Simulation summary

Formula; Space group; Theory; Remark; Volume per atom [Å3/atom]; experiment
orthorhombic GeS2; Fdd2; GGA-PBEsol; -; 26; volume 24.82 Å³/atom (diffraction)
CaC2-type lanthanum dicarbide; -; GGA-PBEsol; -; 16; volume 16.95 Å³/atom (diffraction)
cadmium germanium phosphide chalcopyrite; -; GGA-PBEsol; -; 22; volume 22.15 Å³/atom (diffraction)
hcp dysprosium; -; optB88-vdW; -; 31; volume 31.52 Å³/atom (diffraction)
tetragonal palladium(II) selenide; P42/mbc; optB88-vdW; -; 21; volume 19.50 Å³/atom (153 K, diffraction)
orthorhombic RuGa2; Fddd; LDA; -; 14; -
NaCl-type lanthanum monoselenide; -; RPBE; -; 29; volume 27.82 Å³/atom (diffraction)
chalcopyrite silver aluminum telluride; -; PBE+D3; -; 30; volume 29.31 Å³/atom (diffraction)
EuCd2P2; P-3m1; BLYP; -; 25; -
CrB-type nickel monoboride; -; r2SCAN+D4; -; 8; volume 8.02 Å³/atom (diffraction)
tetragonal Ba2Cu3O4Cl2; I4/mmm; LAK; -; 20; volume 19.10 Å³/atom (diffraction)
Be3Mn4Si3O12S; P-43n; LDA; -; 12; volume 12.14 Å³/atom (diffraction)
geikielite (magnesium titanate); R-3; AM05; -; 10; volume 10.25 Å³/atom (diffraction)
bixbyite indium oxide; Ia-3; revTPSS; -; 13; volume 12.94 Å³/atom (diffraction)
trigonal Pd2In3; P-3m1; HSE; -; 20; -
hexagonal PrNi5; P6/mmm; r²SCAN; -; 14; volume 14.17 Å³/atom (diffraction)
cubic europium; Im-3m; BEEF-vdW; -; 45; -
sillenite bismuth silicon oxide; -; r2SCAN+rVV10; -; 15; volume 15.63 Å³/atom (diffraction)
orthorhombic Pb3(B3O7)(NO3); Pnma; r2SCAN0; -; 13; volume 13.46 Å³/atom (293 K, diffraction)
Ca3Al2Si3O12 garnet; -; SCAN; -; 10; volume 10.44 Å³/atom (diffraction)
euclase (BeAlSiO4(OH)); -; rev-vdW-DF2; -; 9; volume 8.67 Å³/atom (diffraction)
scheelite-type lead tungstate; -; r2SCAN, at 300 K with vibrations; -; 15; volume 14.99 Å³/atom (290 K, diffraction)
BaEu2ZnO5; Pnma; HSE; -; 14; volume 14.48 Å³/atom (diffraction)
alpha-tungsten hexachloride; -; MACE-MPA-0 (a learned potential that was trained on PBE), at its own relaxed structure and not DFT's; -; 31; volume 25.50 Å³/atom (diffraction)
B2 IrAl; Pm-3m; r2SCAN+D4; -; 13; -
tetragonal Li2PbGeS4; I-42m; r²SCAN; -; 21; -
perovskite potassium cobalt fluoride; -; LDA; -; 12; volume 13.49 Å³/atom (diffraction)
ottemannite tin sesquisulfide; -; rev-vdW-DF2; -; 24; volume 23.34 Å³/atom (diffraction)
orthorhombic KAg11V4O16; Pbca; HSE06+D3; -; 14; -
monoclinic germanium phosphide; -; BEEF-vdW; -; 24; volume 20.75 Å³/atom (90 K, diffraction)
monoclinic In4(P2S6)3; P21/c; AM05; it relaxed far from the starting structure; 38; volume 22.39 Å³/atom (diffraction)
triclinic CuWO4; P-1; r²SCAN; in a magnetic state that probably isn't this functional's lowest, since another run in it finds one of lower formation energy; 11; volume 11.02 Å³/atom (diffraction)